Task: estimate the HSE06 result for BaYCuSe$_{3}$ [No. 63].
Answer: magnetic moment per atom 0.0 Bohr magnetons per atom

Task: estimate the r²SCAN result for Cu$_{7}$Ag [No. 47].
Answer: magnetic moment per atom 0.0 Bohr magnetons per atom

Task: estimate the r²SCAN result for Y$_{2}$Rh$_{3}$Sn$_{5}$ [No. 36].
Answer: magnetic moment per atom 0.0 Bohr magnetons per atom

Task: estimate the HSE06 result for LaGdO$_{2}$ [No. 166].
Answer: calculated electronic band gap 0.0 eV

Q: What does HSE06 give for Fe$_{7}$Ti$_{5}$O$_{18}$ [No. 1] (remark: with a line 100% as strong at 489 cm⁻¹)?
A: The HSE06 frequency of the most intense IR mode is 279 cm^-1.

Q: What does r²SCAN give for CsCl-type MgRh?
A: The volumetric mass density is 7.17 g cm⁻³, the energy above the convex hull of competing phases is -62 meV per atom, the cohesive energy per atom is 4.04 eV/atom and the density of states at the Fermi energy is 0.45 per eV per atom.

Q: What does optB86b-vdW give for baddeleyite-type NbON [P21/c]?
A: The mean atomic volume is 11 A^3/atom.
In the lab, it shows a volume of 10.65 Å³/atom (diffraction).

Task: estimate the r²SCAN result for Ca$_{3}$CdSn$_{3}$ [No. 12].
Answer: modulus of rigidity 22 GPa and E 57 GPa

Q: What does perturbation theory (r2SCAN) give for Be$_{2}$C [No. 225]?
A: The high-frequency dielectric constant ε$_{∞}$ used in the AMSET calculation is 6.6.

Task: estimate the r2SCAN, Reuss's bound at 300 K result for SrSmAl3O7 [Cmm2].
Answer: Reuss bulk modulus K$_{R}$ at 300 K (r2SCAN) 114.8 GPa

Task: estimate the r2SCAN+rVV10 result for a (11-24)-oriented Ba$_{3}$(BO$_{3}$)P surface [No. 194].
Answer: specific surface energy 0.8 J/m²

Q: What does r2SCAN+rVV10 give for MgCdTe2 [P-4m2]?
A: The calculated E$_{P}$ at the smallest direct gap is 7.83 eV.

Task: estimate the r²SCAN result for Zr5CuPb3 [P63/mcm].
Answer: magnetic moment per atom 0.0 Bohr magnetons per atom

Task: estimate the r²SCAN result for C40 NbGe$_{2}$.
Answer: blueshift of the highest-frequency Raman-active mode under 1% linear compression 12.9 cm^-1

Task: estimate the Boltzmann equation in r2SCAN result for pyrite-type SnO$_{2}$.
Answer: coherence fraction κ$_{C}$/(κ$_{P}$ + κ$_{C}$) at 300 K from r2SCAN BTE calculations 2.00 %, κ$_{L}$,max/κ$_{L}$,min at 300 K (r2SCAN, BTE) 1.00, smallest eigenvalue of the κ$_{L}$ tensor at 300 K (r2SCAN-BTE) 19.98 W/mK, r2SCAN Boltzmann-equation mean phonon linewidth relative to frequency at 300 K 1.00 %, κ$_{l}$,avg (300 K, phonon BTE, r2SCAN) 19.98 W/mK and average lattice thermal conductivity at 300 K for a grain size of 20 nm (r2SCAN) 6.8 W/mK
Experimentally, SnO2 (P42/mnm) has a thermal conductivity of 0.295 W/(cm K) (ceramic, 338.2 K, 98 wt% SnO2, bulk density 6.5 g/cm3).

Q: What does r²SCAN give for Ni$_{3}$Cd$_{2}$In [No. 191]?
A: The volumetric mass density is 8.46 g cm⁻³, the energy above the convex hull of competing phases is 47 meV per atom, the cohesive energy per atom is 3.12 eV/atom and the density of states at the Fermi energy is 0.55 per eV per atom.

Task: estimate the HSE06 result for MgAl$_{2}$O$_{4}$ spinel.
Answer: calculated electronic band gap 7.2 eV

Task: estimate the linear response in r2SCAN result for V$_{5}$P$_{2}$N [No. 55].
Answer: λ$_{e}$-ph 0.47

Task: estimate the GGA-PBEsol result for LaAgIn5 [P4/mmm].
Answer: bulk modulus B 60 GPa

Task: estimate the r²SCAN result for BaSr$_{3}$Zr$_{4}$O$_{12}$ [No. 6].
Answer: max. k_t² 0.1 %, largest d$_{33}$ over all crystal orientations 2.0 pC/N, piezoelectric coefficient e$_{33}$ along the direction of its maximum 0.37 C m⁻², maximum effective transverse piezoelectric coefficient e$_{31}$,f 0.43 C m⁻², maximum piezoelectric voltage constant g$_{33}$ 5.8 mV m/N and maximum energy harvesting figure of merit e$_{31}$,f²/ε 0.5 GPa

Q: What does PBEsol, harmonic give for Hf$_{4}$NbGe$_{4}$ [No. 62] (element: Ge)?
A: The Ge RMS thermal displacement per Cartesian direction at 298 K from PBEsol is 0.0676 Å.

Q: What does r²SCAN give for Ba3OTe2 [Pnma]?
A: The bulk modulus B is 29 GPa.

Task: estimate the r²SCAN result for a (1 1 -3)-oriented double perovskite Ca$_{3}$WO$_{6}$ surface.
Answer: specific surface energy 1.2 J/m²

Task: estimate the r²SCAN result for Mn$_{3}$O$_{5}$(OH) [No. 8].
Answer: modulus of rigidity 70 GPa and E 183 GPa

Q: What does r²SCAN give for a (3 1 0)-oriented MgZr$_{2}$Ga$_{2}$ surface [No. 127]?
A: The specific surface energy is 1.7 J/m².

Q: What does HSE06 give for Sc$_{2}$SnTe$_{4}$ [No. 12]?
A: The calculated E$_{g}$^dir is 1.38 eV.

Task: estimate the vdW-DF-cx result for Ge$_{2}$Te$_{3}$ [No. 5].
Answer: magnetic moment per atom 0.0 Bohr magnetons per atom

Task: estimate the r²SCAN result for ThZnAsN [P4/nmm].
Answer: heat of formation -1.3 eV/atom

Q: What does Eliashberg theory (on r2SCAN's linear response, with PBEsol's spin-orbit correction) give for IrPt [No. 166]?
A: The λ$_{ep}$⟨(ħω)²⟩ in r²SCAN, including any correction for spin–orbit coupling is 120 meV² and the ω$_{log}$ is 14.1 meV.

Task: estimate the HSE06 result for Sc$_{6}$NpO$_{12}$ [No. 148].
Answer: calculated E$_{g}$^dir 4.04 eV and bandgap calculated with spin–orbit coupling (SOC) 3.67 eV

Task: estimate the r2SCANh result for La$_{3}$AlSe$_{6}$ [No. 36].
Answer: mean atomic volume 30 A^3/atom

Q: What does r2SCAN+rVV10 give for B$_{6}$As [No. 166]?
A: The calculated E$_{P}$ at the smallest direct gap is 0.00 eV.